iridium, at 8 GPa by DFT-PBEsol → cell parameter a 3.809 angstrom, mass density 23.09 g cm⁻³, mean nearest-neighbour (NN) spacing 2.694 angstrom, smallest first-neighbour distance of iridium 2.694 angstrom, longest center-to-vertex distance in the Ir coordination polyhedron 2.694 angstrom, relative change in volume ΔV/V0 -1.939 % [experiment: Ir (fcc, Fm-3m) at ambient pressure: a = 3.84 Å (298 K), density = 22.5 g/cm³ (293 K)]
BaAlSiH [P3m1] by DFT-PBEsol → cell parameter a 4.299 angstrom, c-axis length 5.086 angstrom, mass density 3.945 g cm⁻³, mean nearest-neighbour (NN) spacing 2.140 angstrom, mean interatomic distance between barium and its 3 nearest neighbouring atoms 2.558 angstrom [experiment: a = 4.309 Å (powder)]
beryllium fluoride [Fm-3m, no. 225] by DFT (r2SCAN) (remark: doubtful) → cell parameter a 4.519 angstrom
C2 Si1 Ti1 [R3m, no. 160], +2% uniaxial strain along [1-100] by DFT-PBEsol → cell parameter a 3.212 angstrom, c-axis length 15.92 angstrom, mass density 3.547 g cm⁻³, mean nearest-neighbour (NN) spacing 1.929 angstrom, smallest first-neighbour distance of silicon 1.900 angstrom, longest center-to-vertex distance in the Si coordination polyhedron 1.943 angstrom
potassium iodide [Fm-3m, no. 225] by DFT-PBEsol → cell parameter a 7.014 angstrom, mass density 3.195 g cm⁻³, mean nearest-neighbour (NN) spacing 3.507 angstrom [experiment: a = 7.07 Å, density = 3.13 g/cm³ (B1)]
Co1 Ni1 Si4 [R-3m, no. 166] by DFT (r2SCAN) → cell parameter a 3.768 angstrom, c-axis length 18.49 angstrom, mass density 5.038 g cm⁻³, mean nearest-neighbour (NN) spacing 2.290 angstrom
LaCu2 [P6/mmm], at 5 GPa by DFT-PBEsol → cell parameter a 4.225 angstrom, c-axis length 3.610 angstrom, mass density 7.916 g cm⁻³, mean nearest-neighbour (NN) spacing 2.638 angstrom, smallest first-neighbour distance of copper 2.439 angstrom, longest center-to-vertex distance in the Cu coordination polyhedron 2.439 angstrom [experiment: LaCu2 (P6/mmm) at ambient pressure: a = 4.345, c = 3.819 Å (diffraction)]
ordered Sc0.5In0.5N [R3m, no. 160], at 10 GPa by DFT-PBEsol → cell parameter a 3.423 angstrom, c-axis length 16.49 angstrom, mass density 5.593 g cm⁻³, mean nearest-neighbour (NN) spacing 2.062 angstrom, smallest first-neighbour distance of nitrogen 2.038 angstrom, longest center-to-vertex distance in the N coordination polyhedron 2.123 angstrom
ε-dititanium nitride [P42/mnm, no. 136] by DFT-PBEsol → cell parameter a 4.903 angstrom, c-axis length 3.002 angstrom, mass density 5.050 g cm⁻³, mean nearest-neighbour (NN) spacing 2.058 angstrom, smallest first-neighbour distance of titanium 2.058 angstrom, longest center-to-vertex distance in the Ti coordination polyhedron 2.060 angstrom [experiment: a = 4.945, c = 3.034 Å (rutile), density = 4.91 g/cm³ (X-ray density)]
γ-CuTi-type ZrAg, +2.4% uniaxial strain along [110] by DFT-PBEsol → cell parameter a 3.487 angstrom, c-axis length 6.440 angstrom, mass density 8.446 g cm⁻³, mean nearest-neighbour (NN) spacing 2.868 angstrom, smallest first-neighbour distance of zirconium 2.887 angstrom, longest center-to-vertex distance in the Zr coordination polyhedron 3.487 angstrom [experiment: unstrained ZrAg (B11, P4/nmm): a = 3.471, c = 6.603 Å]
zinc-blende CdTe [F-43m], at 2 GPa by DFT-PBEsol → cell parameter a 6.378 angstrom, mass density 6.144 g cm⁻³, mean nearest-neighbour (NN) spacing 2.762 angstrom, smallest first-neighbour distance of cadmium 2.762 angstrom, longest center-to-vertex distance in the Cd coordination polyhedron 2.762 angstrom, relative change in volume ΔV/V0 -4.180 % [experiment: CdTe (F-43m) at ambient pressure: density = 5.86 g/cm³ (300 K); CdTe (zincblende, F-43m) at ambient pressure: a = 6.481 Å (300 K)]
α′-Ag3In [Pm-3m, no. 221], at 2.5 GPa by DFT-PBEsol → cell parameter a 4.108 angstrom, mass density 10.50 g cm⁻³, mean nearest-neighbour (NN) spacing 2.905 angstrom, smallest first-neighbour distance of silver 2.905 angstrom, longest center-to-vertex distance in the Ag coordination polyhedron 2.905 angstrom, relative change in volume ΔV/V0 -2.303 % [experiment: Ag3In (Pm-3m) at ambient pressure: a = 4.144 Å (diffraction)]
rock-salt SnSb [Fm-3m] by DFT-PBEsol → cell parameter a 6.087 angstrom, mass density 7.082 g cm⁻³, mean nearest-neighbour (NN) spacing 3.043 angstrom, mean interatomic distance between antimony and its 6 nearest neighbouring atoms 3.043 angstrom [experiment: a = 6.13 Å (NaCl type), density = 6.94 g/cm³ (B1)]
fluorite-type LaH2 [Fm-3m], at 10 GPa by DFT-PBEsol → cell parameter a 5.374 angstrom, mass density 6.030 g cm⁻³, mean nearest-neighbour (NN) spacing 2.327 angstrom, smallest first-neighbour distance of hydrogen 2.327 angstrom, longest center-to-vertex distance in the H coordination polyhedron 2.327 angstrom, relative change in volume ΔV/V0 -11.38 % [experiment: LaH2 (fcc, Fm-3m) at ambient pressure: density = 5.14 g/cm³; LaH2 (fluorite, Fm-3m) at ambient pressure: a = 5.663 Å]
zinc-blende InP [F-43m] by DFT-PBEsol → cell parameter a 5.879 angstrom, mass density 4.766 g cm⁻³, mean nearest-neighbour (NN) spacing 2.546 angstrom [experiment: a = 5.87 Å (cubic, single crystal), density = 4.79 g/cm³ (theoretical density)]
BN [Fmm2] by rev-vdW-DF2 → cell parameter a 2.514 angstrom, b 6.598 angstrom, c-axis length 4.348 angstrom, mass density 2.286 g cm⁻³, mean nearest-neighbour (NN) spacing 1.450 angstrom, smallest first-neighbour distance of boron 1.450 angstrom [experiment: BN (cubic, F-43m): density = 3.48 g/cm³ (theoretical full density)]
ordered In0.5Ga0.5N [P3m1, no. 156], -1% biaxial strain in the (0001) plane by DFT-PBEsol → cell parameter a 3.317 angstrom, c-axis length 5.526 angstrom, mass density 6.702 g cm⁻³, mean nearest-neighbour (NN) spacing 1.986 angstrom, smallest first-neighbour distance of indium 2.091 angstrom, longest center-to-vertex distance in the In coordination polyhedron 2.161 angstrom
ordered InP0.5Sb0.5 [P-4m2, no. 115] by DFT-PBEsol → cell parameter a 4.379 angstrom, c-axis length 6.215 angstrom, mass density 5.328 g cm⁻³, mean nearest-neighbour (NN) spacing 2.642 angstrom
T2-MgAl2C2, at 2 GPa by DFT-PBEsol → cell parameter a 3.363 angstrom, c-axis length 5.731 angstrom, mass density 3.026 g cm⁻³, mean nearest-neighbour (NN) spacing 2.093 angstrom, smallest first-neighbour distance of magnesium 2.476 angstrom, longest center-to-vertex distance in the Mg coordination polyhedron 2.790 angstrom [experiment: MgAl2C2 (P-3m1) at ambient pressure: a = 3.368 Å]
InAlN2 [R3m] by DFT-PBEsol → cell parameter a 3.298 angstrom, c-axis length 16.37 angstrom, mass density 5.485 g cm⁻³, mean nearest-neighbour (NN) spacing 1.951 angstrom
ruthenium oxide [P42/mnm, no. 136], at 3 GPa by DFT-PBEsol → cell parameter a 4.447 angstrom, c-axis length 3.086 angstrom, mass density 7.242 g cm⁻³, mean nearest-neighbour (NN) spacing 1.925 angstrom, smallest first-neighbour distance of oxygen 1.925 angstrom, longest center-to-vertex distance in the O coordination polyhedron 1.967 angstrom [experiment: RuO2 (rutile, P42/mnm) at ambient pressure: density = 6.97 g/cm³; RuO2 (tetragonal, P42/mnm) at ambient pressure: a = 4.51, c = 3.11 Å]
MgO [Fm-3m], -3.6% biaxial strain in the (111) plane by DFT-PBEsol → cell parameter a 4.134 angstrom, mass density 3.795 g cm⁻³, mean nearest-neighbour (NN) spacing 2.067 angstrom, smallest first-neighbour distance of oxygen 2.067 angstrom, longest center-to-vertex distance in the O coordination polyhedron 2.067 angstrom, strain perpendicular to the (111) plane 1.261 % [experiment: unstrained MgO (magnesia, Fm-3m): density = 3.58 g/cm³; unstrained MgO (periclase, Fm-3m): a = 4.2 Å (fully sintered)]
ordered Sc0.5Al0.5N [P4/nmm, no. 129], +0.8% biaxial strain in the (001) plane by DFT (r2SCAN) → cell parameter a 3.106 angstrom, c-axis length 8.397 angstrom, mass density 4.098 g cm⁻³, mean nearest-neighbour (NN) spacing 1.997 angstrom, smallest first-neighbour distance of scandium 2.121 angstrom, longest center-to-vertex distance in the Sc coordination polyhedron 2.324 angstrom
AlB2-type vanadium diboride by DFT-PBEsol → cell parameter a 2.982 angstrom, c-axis length 2.985 angstrom, mass density 5.241 g cm⁻³, mean nearest-neighbour (NN) spacing 1.907 angstrom, mean interatomic distance between vanadium and its 12 nearest neighbouring atoms 2.279 angstrom [experiment: a = 2.998, c = 3.055 Å (C32 (AlB2 type)), density = 5.1 g/cm³ (AlB2 type, X-ray density)]